Calculated properties

r2SCAN gives Co2PtNi9 (P-3m1) a net spin moment of 0.91 μ_B/atom. GAM gives a (311)-oriented surface of copper germanide (Cu3Ge) (Pm-3m) (6.6 Å thick) an electronic density of states near the Fermi level (within about 0.2 eV) of 0.337 states/eV per atom. HSE06 gives an Al4Si(101) slab (I4/m) (13.5 Å thick) (remark: doubtful) an electronic density of states near the Fermi level (within about 0.2 eV) of 0.302 states/eV per atom. PBEsol gives a (001) film of Ba2Sr2Zn (about 13 Å thick (on the ordered crystal's own axes), with Eu for the outermost Sr) a mean nearest-neighbour distance of 3.701 Å, a geometric thickness (center to center of the outermost atoms) of 9.666 Å and a nearest-neighbor distance between a substituted site and the rest of the film of 4.156 Å. HSE06 predicts that PtAgCu6 (P4/mmm) has an electronic density of states near the Fermi level (within about 0.4 eV) of 0.183 states/eV per atom. HSE06 predicts that the (110) surface of Ti5Zn4Al (P4/mmm) (7.9 Å film) has an electronic density of states near the Fermi level (within about 0.2 eV) of 0.401 states/eV per atom, a spin polarisation of the electronic states near the Fermi level of -0.98 % and a max. atomic spin moment m_s of 1.462 μB. BEEF-vdW gives a NaCl-type dysprosium monosulfide(110) slab (3.9 Å thick) (remark: not the ground state) a net spin moment of 2.17 μ_B/atom. HSE12 gives the (001) surface of SrCoGe2O6 (C2/c) (7.9 Å film) (remark: doubtful: the result may have an error that comes from the set-up or the analysis) a max. atomic spin moment m_s of 2.714 μB. PBEsol gives an InAl3P3As(010) slab (Cm) (9.9 Å thick) an electron affinity of 4.59 eV. HISS gives AgCrTiS4 (P2) a theoretical widest gap in the density of states around E_F of 1.587 eV, a theoretical energy separation between the highest filled and lowest empty states of 1.587 eV and a max. atomic spin moment m_s of 2.969 μB. r²SCAN+D3(BJ)-ATM predicts that F_i^0 in Cs2OsO2F4 (C2/m) (supercell of 36 atoms) has a total spin moment per cell of 1 μB. mBEEF predicts that v_W^0 (site 3 of 3) in NbW3SSe7 (Pm) (supercell of 24 atoms) has an electronic density of states near the Fermi level (within about 0.4 eV) of 0.406 states/eV per atom. r2SCAN predicts that the (001) surface of LaCoC (P21/c) (11.1 Å film) has a mean nearest-neighbour distance of 2.124 Å, a film thickness (nucleus to nucleus) of 9.895 Å and a shortest nearest-neighbor distance of 1.810 Å. PET-OMat-S (machine-learned potential) predicts that Mg5S4Se (I4/mmm) has a shear modulus (VRH average) of 48.95 GPa, a Young's modulus (Voigt–Reuss–Hill average) of 119.6 GPa, a C11 of 138.2 GPa, a C12 of 36.15 GPa, a C13 of 40.61 GPa and a C33 of 133.8 GPa. LDA gives Bi_Sn (9-fold site) in Y3NiSn5 (P31m) (substitution level 1/15) an electronic density of states near the Fermi level (within about 0.4 eV) of 0.614 states/eV per atom. HSE06 gives Ir_Mg in magnesium acetylide (MgC2) (P42/mnm) (substitution level 1/16) a cell parameter a of 3.919 Å, a c-axis lattice parameter of 4.893 Å, a mean dopant–neighbour distance over the 2 closest atoms of 2.019 Å and a relative variation of the volume per atom of -1.591 %. r2SCAN predicts that PdAu2Sn6 (C2/m) has a cell parameter a of 13.21 Å, a cell length b of 4.977 Å, a c-axis lattice parameter of 9.362 Å, a crystallographic density D_x of 8.582 g/cm3, a mean nearest-neighbour distance of 2.764 Å and a lattice angle β of the conventional cell of 130.3 °. r2SCAN gives an InAl3N2As2(11-20) slab (P3m1) (9.1 Å thick) an ionisation energy of 4.94 eV. BEEF-vdW predicts that As_i^0 in InGa3N2As2 (Pm) (32-atom host supercell, chemical potentials taken from the elemental phases) (remark: doubtful: it includes the strain energy of another functional's geometry) has a formation energy E_f of 2.32 eV. r2SCAN predicts that a freestanding sheet of HfZr2TiS8 has a cell parameter a of 3.622 Å, a cell length b of 12.53 Å and a geometric thickness (center to center of the outermost atoms) of 2.949 Å. r2SCAN gives Mg3BN3 (P4/mmm) a theoretical E_gap of 0.66 eV. TM predicts that P substituting for Se (site 5 of 5) in Hf4ZrS5Se5 (Cm) (1 in 10) (remark: doubtful: it includes the strain energy of another functional's geometry) has a substitution energy E_sub of 2.18 eV. In the lab, undoped Mg2PN3 (Cmc21) shows a band gap of 5.0 eV (powder, diffuse reflectance). r²SCAN+D3(BJ) predicts that In_Mg in wurtzite-derived Mg2PN3 (substitution level 1/16) has a theoretical widest gap in the density of states around E_F of 2.489 eV and a theoretical energy separation between the highest filled and lowest empty states of 0.442 eV. HSE12s gives tungsten dichloride dioxide (WO2Cl2) (Cc) (remark: doubtful) a m_h* (harmonic average over directions) of 2.200 mₑ. PET-OMat-S (machine-learned potential) gives La3Au4Sn2 (C2/m) (remark: without LO-TO splitting) a top zone-centre optical mode of 156 cm^-1. HSE06 gives the (100) surface of AgNiO2 (C2/m) (5.2 Å film) a theoretical E_gap of 1.41 eV. TASK predicts that yttrium niobate (YNbO4) (I41/amd) has a CBM effective mass of 1.08 mₑ. HSE06 gives a NiAuSn4(001) slab (P21/c) (13.2 Å thick) a theoretical E_gap of 0.00 eV. r²SCAN-L gives Al4Te3S (Pm-3m) a cell volume per atom of 23.1 Å3/atom. PBEsol predicts that a NiCu(001) slab (C2/m) (15.4 Å thick) has an electron work function of 4.45 eV. HSE06 predicts that a ZnBi2O6(11-20) slab (P-31m) (10.9 Å thick) has an ionisation energy of 8.86 eV. HSE06 gives a BaIr2BAs(100) slab (I4mm) (6.0 Å thick) (remark: doubtful) an electronic density of states near the Fermi level (within about 0.2 eV) of 0.310 states/eV per atom.